Within DFT (LDA), P substituting for Sb in Al4SbAs3 (space group P-43m) (1 in 4) (remark: doubtful: it includes the strain energy of another functional's geometry) is found to have a ΔE_sub of -1.10 eV. CsSrI₃ (space group P1) was studied in DFT-PBEsol (remark: doubtful), where its hole effective mass m_h* harmonically averaged over directions equals 1.520 m0. Zn substituting for Al in GaAlSb2 (space group R3m) (1 in 7) was studied in PET-OMat-S (machine-learned potential), where its ΔE_sub equals 0.30 eV. Within DFT (r2SCAN), a neutral Co-on-Si antisite in fluorite-type CoSi2 (space group Fm-3m) (48-atom cell, Si-rich) (remark: doubtful) is found to have a defect formation energy of 2.38 eV. Within DFT-PBEsol, a neutral Hf-on-Zr antisite (next to 6 N) in Hf₃Zr₃CN₅ (space group P2/m) (calculated in a cell of 24 atoms) is found to have an average outward displacement of the defect's nearest neighbors of -0.035 Å and a maximum atomic displacement in the host lattice of 0.035 Å. Within PET-OMAD-S (machine-learned potential), the ordered MgSn₀.₅Si₀.₅N₂ (1 0 0) surface (space group I4̄) (thickness t = 4.7 Å) is found to have a surface energy γ of 1.56 J/m². Within BLYP, LaTiGe2 (space group Cmcm) is found to have a DOS near E_F (about ±0.4 eV) of 0.686 states/eV per atom. CuNiZn₂S₈ (space group P1̄) was studied in DFT-PBEsol, where its DOS near E_F (about ±0.4 eV) equals 0.392 states/eV per atom, its mixing enthalpy with respect to P21/c NiZnS₄ and P21/c CuZnS₄ equals -1.737 meV/atom, its G_Hill equals 46.98 GPa, its Young's modulus E in the Hill approximation equals 121.9 GPa, its highest Gamma-point phonon wavenumber of the calculated cell equals 481.3 cm-1 and its Voigt-Reuss-Hill Poisson ratio ν_VRH equals 0.298. A N-on-C substitution (site 3 of 5) in SiC (space group P3m1) (substituted fraction x = 1/20) was studied in r2SCAN+D3(BJ) (remark: doubtful), where its net spin magnetization integrated over the cell equals 0.125 μB and its maximum spin magnetic moment on a single atom equals 0.006 μB. A neutral N vacancy (5-fold site) in Ti₂SnN₃Br (space group P4/mmm) (28-atom simulation cell, with respect to the elemental phases) was studied in DFT-PBEsol, where its defect formation energy equals 1.69 eV. Within r2SCAN+rVV10, alpha-Hg2MoO4 (space group C2/c) is found to have an electron effective mass of 0.60 m0. Within MACE-MPA-0 (machine-learned potential), Mg₂AlTaO₆ (space group Fm3̄m) is found to have a ΔH_f of -2.65 eV atom⁻¹. Within MACE-MPA-0 (machine-learned potential), neutral interstitial Co in spinel ZnCo₂S₄ (28-atom simulation cell, with respect to the elemental phases) is found to have a defect formation energy of 0.95 eV. the Zr₂VN₃ (101̄0) surface (space group P3̄m1) (thickness t = 5.4 Å) was studied in DFT-PBEsol (remark: doubtful), where its conduction band minimum below the vacuum level equals 3.18 eV. Within LAK, a neutral Y vacancy in fergusonite YNbO₄ (calculated in a cell of 24 atoms) is found to have a net spin magnetization integrated over the cell of 3 μB and a maximum spin magnetic moment on a single atom of 0.494 μB. NiCu₂Al (space group R3̄m) was studied in EAM (force field) (remark: without LO-TO splitting), where its highest-frequency Γ mode without LO–TO splitting equals 283 cm-1. Within DFT-PBEsol, PtAu (space group R3̄m) (remark: doubtful: it includes the strain energy of another functional's geometry) is found to have a ΔH_f of 0.05 eV atom⁻¹. A Bi-on-Se substitution in YSeH (space group P6̄m2) (substituted fraction x = 1/8) was studied in DFT (r2SCAN), where its net spin magnetization integrated over the cell equals 0.926 μB and its maximum spin magnetic moment on a single atom equals 0.304 μB. Within PBE+D3(BJ), ordered Ga₀.₅Al₀.₅As₀.₅Sb₀.₅ (space group Pmm2) is found to have a G_Hill of 34.33 GPa and a Young's modulus E in the Hill approximation of 86.44 GPa. Within HSE06@PBE, the Ta₂O₅ (0 1 0) surface (space group Cmmm) (thickness t = 13.0 Å) is found to have an ionization energy of 6.82 eV. Within DFT-PBEsol, a neutral Au vacancy in ordered Na₀.₅Li₀.₅AuGe (space group Imm2) (24-atom simulation cell, with respect to the elemental phases) is found to have a defect formation energy of 1.30 eV. In experiments on HfO2 (monoclinic, P21/c), the smallest direct gap is 5.61 eV (powder, 300 K, diffuse reflectance). Within rev-vdW-DF2, tetragonal HfO₂ is found to have a calculated smallest direct gap of 4.681 eV. Within DFT (r2SCAN), the TiBi₂AlO₆ (112̄0) surface (space group R3̄) (thickness t = 8.3 Å) is found to have a calculated band gap E_g of 0.00 eV. Within DFT-PBE, the AuSbTe₂ (112̄0) surface (space group R3m) (thickness t = 4.1 Å) is found to have a conduction band minimum below the vacuum level of 3.87 eV.